First-principles data

compound & symmetry & system & method & volume [Å³/atom] & measured \\
\hline
MgSnSb$_2$ & R3m, No. 160 & - & DFT (LDA) & 33.5 & - \\
Fe7Co & Cmmm & - & DFT-PBE & 11.4 & - \\
NiAs-type PtSb & - & +1% isotropic strain within the (0001) plane & DFT-PBE & 21.7 & unstrained PtSb (P63/mmc): volume = 20.10 Å³/atom (diffraction) \\
Au$_4$InGe & P$\bar{6}$m2, No. 187 & - & PET-OMat-S (machine-learned potential) & 19.2 & - \\
SnSiO$_4$ & P2, No. 3 & 1.5 GPa & DFT-PBE & 14.0 & - \\
gallium antimonide & I$\bar{4}$m2, No. 119 & 1 GPa & MACE-MPA-0 (machine-learned potential) & 23.5 & - \\
willemite-II silicon nitride & - & - & PET-OMAD-S+D3(BJ) (machine-learned potential) & 9.5 & Si3N4 (P63/m): volume = 10.42 Å³/atom (diffraction) \\
GeTiO$_4$ & P2$_1$, No. 4 & - & SevenNet-0 (machine-learned potential) & 21.4 & - \\